β-VTeO4 was studied in r²SCAN+U (remark: the magnetic order is undecided), where its maximum magnetic moment on an individual atom equals 0.70 Bohr magnetons, its μ_0M equals 0.14 T and its energy by which FM order is favored over the best competing order equals 0.0 meV per magnetic atom.

Fe4Pd5 (I4/mmm) was studied in r²SCAN, where its volume equals 14 Å3/atom.

Within HSE, wolframite-type FeWO4 is found to have a magnetization M of 0.0 μ_B/atom.

Within r²SCAN, the point defect O_i in Hf5N4 (R-3m, No. 166) is found to have a binding energy (BE) of one additional O atom of 5.30 eV, a relaxation volume of one O interstitial of -0.4 Å3 and an O-induced change in net cell magnetic moment (one atom added) of 0.00 Bohr magnetons.

Interstitial H in HgCdTe2 (P-4m2) was studied in the study of a defect (r²SCAN+rVV10, against HSE06's band edges), where its defect formation energy (DFE) with E_F at the center of the band gap, under defect-favoring growth conditions equals 1.43 eV.

Within r²SCAN+rVV10, KNa3Al4S6 (C2/m, No. 12) is found to have a volume of 22 Å3/atom.

Within r²SCAN, Sc2Cu5Ga3 (Cmc2_1, No. 36) is found to have a theoretical energy band gap of 0.0 eV.

The (103) surface of Sc2Se3 (Fddd) was studied in r²SCAN, where its E_surf equals 0.5 J/m^2.

K2Bi8Se13 (C2/m, No. 12) was studied in r²SCAN+rVV10, where its theoretical energy band gap equals 1.1 eV. As measured, K2Bi8Se13 (β, P21/m) has a band gap of 0.59 eV (298 K).

A (031)-oriented surface of farringtonite (Mg3(PO4)2) was studied in r²SCAN, where its E_surf equals 1.0 J/m^2.

Zr8N5 (P-4m2, No. 115) was studied in r²SCAN, where its surface energy of the most stable facet and termination in the N-rich limit equals 1.62 J/m^2.

cryolite-type Na3ScCl6 was studied in derived from HSE06, and from the study of self-trapping (r²SCAN+rVV10, with the carrier's self-interaction removed), where its theoretical energy gap minus the level depth of the self-trapped hole polaron equals 2.93 eV.

Zr2MoO6 (P-1) was studied in HSE, where its theoretical lowest direct bandgap equals 1.88 eV and its crystallographic density D_x equals 6.17 g cm⁻³.

Within r²SCAN, the Ba3ZrTi2O9 (10-10) surface (P6_3/mmc, No. 194) is found to have an E_surf of 1.3 J/m^2.

Within HSE, BaNd2CoO5 (Immm, No. 71) (remark: 4f levels left out) is found to have a theoretical energy band gap of 3.0 eV.

Within r²SCAN, interstitial He in Ni2Sn (P63/mmc) is found to have a binding energy (BE) of one additional He atom of -3.60 eV, a relaxation volume of one He interstitial of 11.6 Å3 and a He-induced change in net cell magnetic moment (one atom added) of 0.00 Bohr magnetons.

Within GGA-PBEsol, PtGa (P63/mmc) is found to have a shear elastic modulus of 41 GPa and a modulus of elasticity in tension of 114 GPa.

Within r²SCAN, Pt2Ge3 (Pnma, No. 62) is found to have a crystallographic density D_x of 11.48 g cm⁻³, an energy relative to the most stable decomposition products of -26 meV atom⁻¹, an energy of cohesion of 5.01 eV/atom and a DOS(E_F) of 0.21 per eV per atom.

Cs2AgVS4 (Fddd, No. 70) was studied in r²SCAN+rVV10, where its volume equals 30 Å3/atom. Measurements on Cs2AgVS4 (Fddd) find a volume of 30.87 Å³/atom (diffraction).

Within r²SCAN, BaTi4O6 (P4/mmm, No. 123) is found to have a crystallographic density D_x of 5.33 g cm⁻³, an energy relative to the most stable decomposition products of 61 meV atom⁻¹, an energy of cohesion of 6.46 eV/atom and a DOS(E_F) of 0.31 per eV per atom.

Within r²SCAN, V64ZnSi31C32 (P-6m2) is found to have a magnetization M of 0.0 μ_B/atom.

Within the study of adsorption in HSE06 (starting from r²SCAN+rVV10's structures), the Cs2NiFe(CN)6 (110) surface (Fm-3m, No. 225) is found to have a ΔE_ads(CO) at the HSE06 level of -0.10 eV.

CsAsSe3 (P21) was studied in r²SCAN, where its bulk elastic modulus equals 14 GPa.

Within r²SCAN+D4, LaSiBr (P-3m1) is found to have a bulk elastic modulus of 29 GPa.

kesterite Cu2ZnGeS4 (I-4, No. 82) was studied in HSE, where its theoretical energy band gap equals 1.9 eV. Experimentally, it has an optical gap of 1.85 eV (kesterite, powder, 298 K, direct-transition Tauc plot, synthesized with 5% sulfur excess, diffuse reflectance).

Within r²SCAN+rVV10, Sc3InN2 (P6_3/mmc, No. 194) is found to have a theoretical energy band gap of 0.0 eV.

YTe3 (Cmcm, No. 63) was studied in rev-vdW-DF2, where its volume equals 30 Å3/atom.

Within r²SCAN, the Lu2Rh9B6 (11-20) surface (P6/mmm, No. 191) is found to have a workfunction of 4.0 eV.

Within G₀W₀@r²SCAN (with r²SCAN's spin-orbit coupling added), Rb3TlAu6Se5 (P-62c, No. 190) is found to have a theoretical direct bandgap E_g,dir (G0W0 with SOC) of 2.61 eV and a theoretical direct QP gap minus fundamental QP gap (G_0W_0, SOC included) of 0.06 eV.

Ruddlesden-Popper Sr2TiO4 (I4/mmm, No. 139) was studied in r²SCAN (on a learned potential's structures, which DFT didn't relax again where its forces were small, with any size correction from that potential's own relaxations), where its 3D migration barrier of interstitial H equals 1.015 eV.

Within r²SCAN, a neutral Ir vacancy in Pu5Ir3 (I4/mcm) (Ir-rich) is found to have a formation energy E_f of 2.3 eV.

Within r²SCAN, the YGe2 (130) surface (Cmcm, No. 63) is found to have an E_surf of 0.9 J/m^2.